DFT results

1. O1-CoO2 in P-3m1, sheet, 3 layers: PBE+D3(BJ) average DOS within approximately ±0.2 eV of the Fermi level 0.765 states/eV per atom, spin polarization near the Fermi level -75.39 %, maximum site-projected spin moment 0.742 μB
2. GeBi2Te4 in R3m: DFT (LDA) Hill shear modulus 27.08 GPa, Hill Young's modulus E_H 66.85 GPa, elastic stiffness coefficient c11 84.84 GPa, elastic stiffness coefficient c12 21.45 GPa, elastic stiffness coefficient c13 28.60 GPa, elastic stiffness coefficient c33 55.39 GPa
3. Pb3Si2C3 in P3m1: WC average DOS within approximately ±0.2 eV of the Fermi level 0.198 states/eV per atom
4. AgCuAl in Imm2: DFT-PBEsol ΔE_f -0.13 eV atom⁻¹
5. InI(001) surface in Cmcm, slab thickness = 11.7 Å: DFT-r2SCAN ⟨d_NN⟩ 3.190 Å, z_max − z_min of the slab's atomic positions 9.550 Å, minimum interatomic distance 3.124 Å
6. Sr2CeSnO6 in P4/mmm: DFT-PBEsol average volume per atom 15.1 A^3/atom
7. α-GeTe(11-20) surface in R3m, slab thickness = 22.9 Å: optB86b-vdW ionization potential 4.76 eV
8. Ni3TeO6 in R3, Fe substituting for Ni (site 3 of 3), 1 in 12: DFT-PBE calculated largest energy gap near the Fermi level 0.340 eV, calculated occupied-unoccupied gap 0.000 eV; vs expt.: Ni3TeO6 (R3): optical gap 2.6 eV (roughly, the onset of strong interband transitions, at 4.2 and 300 K, from optical transmittance, on a single crystal)
9. ordered MoS1.5Se0.5 in C2/m, isolated sheet, 1 ML: rev-vdW-DF2 (remark: doubtful) ionization potential 5.75 eV
10. ordered Ta0.5Nb0.5Al3 in P4/mmm, neutral Nb_Ta, 32-atom supercell: DFT-PBE avg. 1NN radial relaxation around the defect (+ outward, − inward) 0.001 Å, largest displacement magnitude among host-lattice atoms 0.003 Å
11. NiBr2, isolated sheet: r²SCAN+rVV10 maximum site-projected spin moment 1.538 μB
12. ScVAl2 in Pmmm: DFT-PBEsol ΔE_f -0.26 eV atom⁻¹
13. Hf5MnAs4 in C2/m: DFT-PBEsol (remark: doubtful: the cell and its end members may not have kept one structure) formation energy referenced to the C2/m phases of Mn3As2 and Hf3As2 -85.49 meV per atom
14. Ba2SrWO6 in R-3: DFT-r2SCAN length of lattice vector a 6.137 Å, cell length c 14.65 Å
15. VMo2GeSi5 in Cm: SevenNet-0 (machine-learned potential) (remark: without LO-TO splitting) highest phonon wavenumber at q = 0 (without LO–TO splitting) 339 cm-1
16. Al5PAs3Sb in Imm2, neutral As vacancy (site 2 of 3), 30-atom cell: DFT-PBE avg. 1NN radial relaxation around the defect (+ outward, − inward) -0.249 Å, largest displacement magnitude among host-lattice atoms 0.303 Å
17. δ-TiN, In_Ti, 1 out of 16: DFT-PBE average DOS within approximately ±0.4 eV of the Fermi level 0.386 states/eV per atom
18. Cd2Zr2P3Cl3 in C2/m: PBE+D3(BJ) calculated bandgap 0.80 eV
19. Ni2AuAlSb2 in R3m, (11-20) surface, 4.2 Å film: DFT (LDA) E_vac − E_F 4.68 eV
20. BeGa2O4 in P21/m: MACE-MPA-0 (machine-learned potential) average volume per atom 11.6 A^3/atom
21. HfTa2NbC3 in R3m, neutral v_Hf, 28-atom supercell: DFT-PBE avg. 1NN radial relaxation around the defect (+ outward, − inward) 0.038 Å, largest displacement magnitude among host-lattice atoms 0.063 Å
22. Pb2ZnO3 in P4mm, In substituting for Pb (site 3 of 4), 12.5% In: DFT (LDA) net spin magnetisation per cell 0.918 μB, maximum site-projected spin moment 0.382 μB
23. Li2BaMgAsPO8 in P3: HSEsol calculated bandgap 6.21 eV
24. CoTe2 in Pnnm, Cd_Co, 1 out of 8: DFT-PBEsol ΔE_sub 1.24 eV
25. ordered CdS0.5Se0.5(11-20) surface in P3m1, slab thickness = 8.6 Å: HSE06@PBE ionization potential 6.59 eV
26. GaBi in P4/nmm: BLYP (remark: doubtful: it includes the strain energy of another functional's geometry) ΔE_f 0.11 eV atom⁻¹
27. Ca2PI(11-20) surface in R-3m, slab thickness = 17.2 Å: DFT-PBE E_vac − E_CBM 2.45 eV
28. hexagonal Pd2Si: PET-OMat-S (machine-learned potential) average volume per atom 14.4 A^3/atom; vs expt.: volume 13.94 Å³/atom (diffraction)
29. LiInTe2(11-20) surface in P3m1, slab thickness = 11.3 Å: DFT-r2SCAN calculated bandgap 1.33 eV; vs expt.: bulk LiInTe2 (tetragonal, I-42d): band gap 1.5 eV (direct)
30. Sr2ZrTiO6 in I4/m: DFT-PBEsol (remark: doubtful: it includes the strain energy of another functional's geometry) ΔE_f -3.30 eV atom⁻¹
31. diamond cubic Si: DFT-PBEsol calculated largest energy gap near the Fermi level 0.464 eV, calculated occupied-unoccupied gap 0.464 eV; vs expt.: band gap 1.12 eV (cubic, 298 K)
32. TaNbN2 in P-6m2: DFT-PBE average DOS within approximately ±0.4 eV of the Fermi level 0.086 states/eV per atom